Calculated properties

| Crystal | Symmetry | experiment | Method | Result |
|---|---|---|---|---|
| monoclinic Cu2MoO5 | C2/m | - | harmonic phonons (r2SCAN+U, with PBEsol+U's Born charges) | lowest optical phonon at Γ (negative if imaginary) by r2SCAN+U 61 cm⁻¹; highest phonon at Γ without the LO shift by r2SCAN+U 948 cm⁻¹; lowest phonon among the waves that double the cell (negative if imaginary) by r2SCAN+U 30 cm⁻¹; most imaginary phonon (negative, or 0 if there is none) by r2SCAN+U 0 cm⁻¹; top of the phonon spectrum by r2SCAN+U 998 cm⁻¹; mean phonon frequency by r2SCAN+U 358 cm⁻¹ |
| rhombohedral Ba3Mn2O8 | R-3m | - | harmonic phonons (r2SCAN+U, with PBEsol+U's Born charges) | lowest optical phonon at Γ (negative if imaginary) by r2SCAN+U 42 cm⁻¹; highest phonon at Γ without the LO shift by r2SCAN+U 840 cm⁻¹; lowest phonon among the waves that double the cell (negative if imaginary) by r2SCAN+U 27 cm⁻¹; most imaginary phonon (negative, or 0 if there is none) by r2SCAN+U 0 cm⁻¹; top of the phonon spectrum by r2SCAN+U 894 cm⁻¹; mean phonon frequency by r2SCAN+U 317 cm⁻¹ |
| tetragonal PdCrSbO6 | P42nm | - | harmonic phonons (r2SCAN+U, with PBEsol+U's Born charges) | lowest optical phonon at Γ (negative if imaginary) by r2SCAN+U 73 cm⁻¹; highest phonon at Γ without the LO shift by r2SCAN+U 764 cm⁻¹; lowest phonon among the waves that double the cell (negative if imaginary) by r2SCAN+U 74 cm⁻¹; most imaginary phonon (negative, or 0 if there is none) by r2SCAN+U 0 cm⁻¹; top of the phonon spectrum by r2SCAN+U 774 cm⁻¹; mean phonon frequency by r2SCAN+U 416 cm⁻¹ |
| β-BiFeO3 | - | BiFeO3 (rhombohedral R3c): highest zone-centre phonon 525 cm⁻¹ (bulk sample, E mode, Raman spectroscopy) | harmonic phonons (r2SCAN+U, with PBEsol+U's Born charges) | lowest optical phonon at Γ (negative if imaginary) by r2SCAN+U -24 cm⁻¹; highest phonon at Γ without the LO shift by r2SCAN+U 616 cm⁻¹; lowest phonon among the waves that double the cell (negative if imaginary) by r2SCAN+U -40 cm⁻¹; most imaginary phonon (negative, or 0 if there is none) by r2SCAN+U -40 cm⁻¹; top of the phonon spectrum by r2SCAN+U 617 cm⁻¹ |
| monoclinic LaCrSbO6 | Cc | - | harmonic phonons (r2SCAN+U, with PBEsol+U's Born charges) | lowest optical phonon at Γ (negative if imaginary) by r2SCAN+U 79 cm⁻¹; highest phonon at Γ without the LO shift by r2SCAN+U 727 cm⁻¹; lowest phonon among the waves that double the cell (negative if imaginary) by r2SCAN+U 22 cm⁻¹; most imaginary phonon (negative, or 0 if there is none) by r2SCAN+U 0 cm⁻¹; top of the phonon spectrum by r2SCAN+U 731 cm⁻¹; mean phonon frequency by r2SCAN+U 371 cm⁻¹ |
| orthorhombic Cu3Mo2O9 | Pnma | - | harmonic phonons (r2SCAN+U, with PBEsol+U's Born charges) | lowest optical phonon at Γ (negative if imaginary) by r2SCAN+U 23 cm⁻¹; highest phonon at Γ without the LO shift by r2SCAN+U 1008 cm⁻¹; lowest phonon among the waves that double the cell (negative if imaginary) by r2SCAN+U 22 cm⁻¹; most imaginary phonon (negative, or 0 if there is none) by r2SCAN+U 0 cm⁻¹; top of the phonon spectrum by r2SCAN+U 1009 cm⁻¹; mean phonon frequency by r2SCAN+U 365 cm⁻¹ |
| orthorhombic LaNiB3O7 | Cmme | - | harmonic phonons (r2SCAN+U, with PBEsol+U's Born charges) | lowest optical phonon at Γ (negative if imaginary) by r2SCAN+U 84 cm⁻¹; highest phonon at Γ without the LO shift by r2SCAN+U 1170 cm⁻¹; lowest phonon among the waves that double the cell (negative if imaginary) by r2SCAN+U 75 cm⁻¹; most imaginary phonon (negative, or 0 if there is none) by r2SCAN+U 0 cm⁻¹; top of the phonon spectrum by r2SCAN+U 1343 cm⁻¹; mean phonon frequency by r2SCAN+U 566 cm⁻¹ |
| triclinic NiV2O6 | P-1 | - | harmonic phonons (r2SCAN+U, with PBEsol+U's Born charges) | lowest optical phonon at Γ (negative if imaginary) by r2SCAN+U 112 cm⁻¹; highest phonon at Γ without the LO shift by r2SCAN+U 1004 cm⁻¹; lowest phonon among the waves that double the cell (negative if imaginary) by r2SCAN+U 64 cm⁻¹; most imaginary phonon (negative, or 0 if there is none) by r2SCAN+U 0 cm⁻¹; top of the phonon spectrum by r2SCAN+U 1033 cm⁻¹; mean phonon frequency by r2SCAN+U 413 cm⁻¹ |
| Fe6Ti4O15 | P-1 | - | harmonic phonons (r2SCAN+U, with PBEsol+U's Born charges) | lowest optical phonon at Γ (negative if imaginary) by r2SCAN+U 108 cm⁻¹; mean phonon frequency by r2SCAN+U 359.5 cm⁻¹; zero-point energy by r2SCAN+U 66.9 meV per atom; highest phonon by r2SCAN+U 736 cm⁻¹ |
| pseudobrookite-type CoTi2O5 | - | - | harmonic phonons (r2SCAN+U, with PBEsol+U's Born charges) | lowest optical phonon at Γ (negative if imaginary) by r2SCAN+U 105 cm⁻¹; highest phonon at Γ without the LO shift by r2SCAN+U 776 cm⁻¹; lowest phonon among the waves that double the cell (negative if imaginary) by r2SCAN+U 64 cm⁻¹; most imaginary phonon (negative, or 0 if there is none) by r2SCAN+U 0 cm⁻¹; top of the phonon spectrum by r2SCAN+U 859 cm⁻¹; mean phonon frequency by r2SCAN+U 377 cm⁻¹ |
| monoclinic ZnNiSi2O6 | C2/c | - | harmonic phonons (r2SCAN+U, with PBEsol+U's Born charges) | lowest optical phonon at Γ (negative if imaginary) by r2SCAN+U 112 cm⁻¹; highest phonon at Γ without the LO shift by r2SCAN+U 1066 cm⁻¹; lowest phonon among the waves that double the cell (negative if imaginary) by r2SCAN+U 40 cm⁻¹; most imaginary phonon (negative, or 0 if there is none) by r2SCAN+U 0 cm⁻¹; top of the phonon spectrum by r2SCAN+U 1120 cm⁻¹; mean phonon frequency by r2SCAN+U 471 cm⁻¹ |
| orthorhombic Na3MoO4 | Pmn21 | - | harmonic phonons (r2SCAN+U, with PBEsol+U's Born charges) | lowest optical phonon at Γ (negative if imaginary) by r2SCAN+U 90 cm⁻¹; highest phonon at Γ without the LO shift by r2SCAN+U 810 cm⁻¹; lowest phonon among the waves that double the cell (negative if imaginary) by r2SCAN+U 53 cm⁻¹; most imaginary phonon (negative, or 0 if there is none) by r2SCAN+U 0 cm⁻¹; top of the phonon spectrum by r2SCAN+U 815 cm⁻¹; mean phonon frequency by r2SCAN+U 305 cm⁻¹ |
| orthorhombic Al2VO5 | Cmcm | - | harmonic phonons (r2SCAN+U, with PBEsol+U's Born charges) | lowest optical phonon at Γ (negative if imaginary) by r2SCAN+U 126 cm⁻¹; highest phonon at Γ without the LO shift by r2SCAN+U 912 cm⁻¹; lowest phonon among the waves that double the cell (negative if imaginary) by r2SCAN+U 67 cm⁻¹; most imaginary phonon (negative, or 0 if there is none) by r2SCAN+U 0 cm⁻¹; top of the phonon spectrum by r2SCAN+U 923 cm⁻¹; mean phonon frequency by r2SCAN+U 453 cm⁻¹ |
| wolframite-type MnMoO4 | P2/c | MnMoO4 (C2/m): highest zone-centre phonon 944 cm⁻¹ (powder, Raman spectroscopy) | harmonic phonons (r2SCAN+U, with PBEsol+U's Born charges) | lowest optical phonon at Γ (negative if imaginary) by r2SCAN+U 99 cm⁻¹; highest phonon at Γ without the LO shift by r2SCAN+U 831 cm⁻¹; lowest phonon among the waves that double the cell (negative if imaginary) by r2SCAN+U 23 cm⁻¹; most imaginary phonon (negative, or 0 if there is none) by r2SCAN+U 0 cm⁻¹; top of the phonon spectrum by r2SCAN+U 858 cm⁻¹; mean phonon frequency by r2SCAN+U 373 cm⁻¹ |